First-principles data

ilmenite-type ZnSnO₃ (R-3) by HSE06 => theoretical energy gap 3.36 eV [experiment: band gap 3.7 eV (powder, optical absorption)]
K₃NaRu₂O₈ (P-3m1) by r2SCAN => density ρ 3.37 g/cm3, energy relative to competing phases 26 meV/atom, cohesion energy 4.25 eV/atom
hausmannite (Mn₃O₄) by r²SCAN+U => density ρ 4.80 g/cm3, energy relative to competing phases -57 meV/atom [experiment: density 4.873 g/cm³ (hausmannite, 298 K, X-ray cell volume)]
LiCoO₂ (P2₁/m), NSP calculation by r2SCAN => density ρ 5.11 g/cm3, cohesion energy 4.71 eV/atom [experiment: LiCoO2 (R-3m): density 5.1 g/cm³]